Simulation summary

crystal  space group  case  method  remark  volume [A^3/atom]  experimental value
pyrite-type titania  Pa-3  -  rigid-ion Morse (force field)  -  9.9  TiO2 (P42/mnm): volume 10.39 Å³/atom (300 K, diffraction)
N  P63/mmc  -  PET-OMAD-S+D3(BJ) (machine-learned potential)  doubtful: it relaxed to a cell whose proportions differ from the given one's by over 8%  24.6  -
KCaBiI6  P312  -  MACE-MPA-0 (machine-learned potential)  -  49.2  -
Au3Zn2Al  Cmmm  at 10 GPa  DFT-HSE06  -  14.9  -
K2Na2MgZn3P4  Fmm2  under uniaxial strain of +3% in the [100] direction  DFT-HSE06  -  22.1  -
A15 V3Sn  -  under uniaxial strain of -0.5% in the [110] direction  DFT-PBEsol  -  14.7  unstrained V3Sn (Pm-3n): volume 15.23 Å³/atom (diffraction)
La2Ti2SiO9  C2/m  -  HISS  -  12.3  volume 12.42 Å³/atom (diffraction)
VBiO5  C2/c  ε_biax = +1.5% in the (001) plane  PET-OMat-S+D3(BJ) (machine-learned potential)  -  16.2  -
Li3Ag2AuAt6  P31m  -  PET-MAD-S 1.6 (machine-learned potential)  -  37.5  -
MgAg2Cu  I4/mmm  ε_biax = +2.4% in the (110) plane  DFT-HSE06  -  17.0  -
B2 PtAl  -  -  DFT-r2SCAN  -  14.4  -
ordered Zn0.5Cd0.5O  P4/mmm  under uniaxial strain of +3.6% in the [001] direction  PBEsol+U  -  11.4  -
CdInAlTe4  I-4  -  PET-MAD-S 1.6 (machine-learned potential)  -  34.9  -
RaCaSe2  R-3m  -  DFT-r2SCAN  -  32.7  -
rocksalt calcium telluride  -  at a pressure of 1.5 GPa  DFT-PBEsol  -  30.2  CaTe (Fm-3m) at ambient pressure: volume 31.93 Å³/atom (diffraction)
V2Ni5Pd  I4/mmm  -  DFT-r2SCAN  -  11.6  -
gallium  R-3m  -  DFT-r2SCAN  -  21.7  Ga (Cmcm): volume 18.63 Å³/atom (220 K, diffraction)
hexagonal delafossite ScCuO2  -  -  DFT-PBEsol  -  12.6  volume 12.77 Å³/atom (50 K, diffraction)
chalcopyrite ZnSnAs2  I-42d  -1% biaxial strain in the (001) plane  PET-MAD-S 1.6 (machine-learned potential)  -  25.1  unstrained ZnSnAs2 (I-42d): volume 25.04 Å³/atom (diffraction)
SiC  Imm2  +2.25% biaxial strain in the (010) plane  DFT-r2SCAN  -  11.3  unstrained SiC (R3m): volume 10.33 Å³/atom (diffraction)
TiRhAl  P63/mmc  -  MACE-MPA-0 (machine-learned potential)  -  14.9  -
LiCuInAlTe2S2  P1  -  r2SCAN+SOC  -  24.8  -
CoPdCu2In  P3m1  -  DFT-PBEsol  not the ground state  14.7  -
Co2HfSi2  I4/mmm  -  HSE12s  -  12.9  -
CaGa2Si2  P-3m1  -  PET-OMat-S (machine-learned potential)  -  21.4  -
KNbO3  P4mm  -  PET-OMat-S (machine-learned potential)  -  13.7  volume 12.98 Å³/atom (diffraction)
Cd4Zn3S6Se  R3m  at a pressure of 4 GPa  r2SCAN+D3(BJ)  -  21.7  -
ZrMoS4  Pm  -  HSE06+D3(BJ)  -  18.5  -
NaScSSe  P3m1  -  DFT-PBEsol  -  23.3  -
PtNiSi  P3m1  -  DFT-r2SCAN  -  13.4  -
ScGaAlN3  Imm2  -  PET-OMat-S (machine-learned potential)  -  10.0  -
SrGa4O7  C2/c  +1.6% uniaxial strain along [001]  DFT-r2SCAN  -  14.3  unstrained SrGa4O7 (C2/c): volume 14.11 Å³/atom (diffraction)